1. beta-CoGa, (110) surface, 8.1 Å film: MACE-MPA-0 (machine-learned potential) specific surface energy 1.48 J/m^2
2. Hf2CN (R-3m): DFT (r2SCAN) cell parameter a 3.234 Å, length of lattice vector c 15.86 Å
3. ordered W0.75Mo0.25O3 (Pmm2), vanadium dopant on a W site (site 1 of 2), 1 in 6: DFT-PBE cell parameter a 5.317 Å, lattice constant b 10.62 Å, length of lattice vector c 4.065 Å, avg. dopant–NN distance (5 neighbors) 1.833 Å, ΔV/V (per-atom volumes) -0.255 %
4. Zn2GeO4 (I-42d), neutral Li interstitial, 28-atom cell, from the pure elements: DFT-PBEsol defect formation enthalpy ΔHf -0.05 eV
5. CuPt-ordered AlGaAs2 (R3m), (11-20) surface, 8.0 Å film: DFT-PBEsol average nearest-neighbour interatomic distance 2.445 Å, film thickness t from the outermost nuclear positions 6.556 Å, shortest interatomic distance 2.430 Å
6. In (Fm-3m): PBE+D3(BJ) atomic volume 26.2 Å³ per atom; vs measured: In (I4/mmm): volume = 26.02 Å³/atom (diffraction)
7. ordered ZnS0.2Se0.8 (I-4m2), (100) surface, 5.9 Å film: DFT-PBEsol conduction band minimum below the vacuum level 3.74 eV
8. SnSi2Ge5 (P-42m): PBE+SOC density of states within about 0.4 eV of the Fermi energy 0.045 states/eV per atom
9. rock-salt LiCl (Fm-3m), (001) surface, 7.7 Å film: HSE06@PBE calculated Eg 7.01 eV; vs measured: bulk LiCl (rock salt, Fm-3m): band gap = 9.4 eV (mostly low-temperature values)
10. B3BiAsSb (P3m1), Se substituting for As, 1 in 4: revPBE (remark: doubtful: it includes the strain energy of another functional's geometry) energy of substitution 1.41 eV
11. Ge2PBr, 2D sheet: DFT (LDA) conduction band minimum below the vacuum level 4.66 eV
12. AlN (F-43m), (110) surface, 4.6 Å film: DFT-PBEsol ionisation energy 5.24 eV; vs measured: AlN (P63mc): ionisation energy = 9.5 eV (air-exposed epitaxial film, unchanged after sputter and anneal, synchrotron ARUPS)
13. SnSi4C5 (R3m): DFT-PBE atomic volume 11.6 Å³ per atom
14. ordered Zn0.5Cd0.5O (P-4m2): AM05 Γ-point frequency of the computational cell's topmost phonon branch 521.8 cm⁻¹, enthalpy of mixing ΔH_mix from the F-43m end members ZnO and CdO 24.60 meV atom⁻¹
15. ordered Na0.75Li1.25O (P-43m): MACE-MPA-0 (machine-learned potential) atomic volume 10.9 Å³ per atom
16. CaFe2PAs (I4mm): PET-OMat-S (machine-learned potential) elastic stiffness constant C44 65.52 GPa, Poisson's ratio (Voigt–Reuss–Hill average) 0.199, longitudinal acoustic velocity (polycrystalline average) 5.454 km s⁻¹, shear sound speed (polycrystalline) 3.342 km s⁻¹, Debye temperature from elastic constants 440.1 K